Calculated properties

A neutral O interstitial in RhF3 in R-3c (32-atom cell) was studied in PBEsol, where its maximum atomic displacement in the host lattice equals 1.115 angstrom. Within PBEsol, the (001) facet of K2NiF4-type Sr2VO4 (6.3 Å film) is found to have a surface energy σ of 0.68 J/m2. Within LDA, orthorhombic Mn3FeRu2As3 in #38 is found to have a near-Fermi-level density of states (DOS, window half-width ≈ 0.4 eV) of 0.651 states/eV per atom, an electron spin polarization in an energy window around E_F of -34.78 % and a max. atomic spin moment m_s of 3.435 Bohr magnetons. tetragonal ZrTaC2 in #123 was studied in WC, where its near-Fermi-level density of states (DOS, window half-width ≈ 0.4 eV) equals 0.264 states/eV per atom. orthorhombic InPbI3 in #63 was studied in PBE, where its directional harmonic mean hole mass ⟨1/m_h*⟩⁻¹ equals 1.560 m0 and its Γ-point frequency of the computational cell's topmost phonon branch equals 96.22 1/cm. Within LDA, the (001) facet of monoclinic Ta2O5 in #12 (13.8 Å film) is found to have a calculated band gap E_g of 2.06 eV. In experiments on bulk Ta2O5 (phase not stated), the band gap is 3.9 eV. The (100) facet of monoclinic Sc2O3 in #12 (5.6 Å film) was studied in PBEsol, where its average nearest-neighbor distance ⟨d_NN⟩ equals 2.022 angstrom, its extent of the slab's atomic coordinates along the surface normal equals 4.269 angstrom and its shortest nearest-neighbor distance equals 2.004 angstrom. Within PBEsol, orthorhombic TaNb4N5 in #38 is found to have a lattice constant a of 2.859 angstrom, a b of 2.933 angstrom and a lattice parameter c of 25.39 angstrom. Within PET-OMAD-S+D3(BJ) (machine-learned potential), a neutral P vacancy (5-fold site) in CuP2 in P21/c (24-atom cell, P-rich) is found to have a defect formation energy of 2.41 eV. Within LDA, Al2PAs in Pmn21 is found to have a G_H of 46.00 GPa, an E_Hill of 116.1 GPa, a Poisson's ratio (Voigt–Reuss–Hill average) of 0.262, an empirically estimated Vickers hardness of 6.946 GPa, an aggregate compressional wave velocity V_P of 6.739 km/s and a polycrystalline shear wave velocity of 3.827 km/s. The (100) facet of orthorhombic In5P4As in #44 (6.4 Å film) was studied in PBE, where its electron affinity equals 4.46 eV. trigonal CuInSe2 in #156 was studied in PBE, where its lattice constant a equals 4.148 angstrom and its lattice parameter c equals 6.853 angstrom. The (010) surface of ZrTaN2 in C2/m (6.1 Å film) was studied in r²SCAN (remark: doubtful: it includes the strain energy of another functional's geometry), where its surface energy σ equals 2.39 J/m2. Within LDA, the (010) surface of Hf3ZrN4 in C2/m (6.4 Å film) is found to have a near-Fermi-level density of states (DOS, window half-width ≈ 0.2 eV) of 0.481 states/eV per atom. Within PBE, the (11-20) facet of rhombohedral La2WO6 in #148 (12.8 Å film) is found to have an electron affinity of 2.76 eV. stranskiite (CuZn2As2O8) was studied in PBEsol, where its cell volume per atom equals 12.0 Å³/atom. Experimentally, it has a volume of 12.04 Å³/atom (diffraction).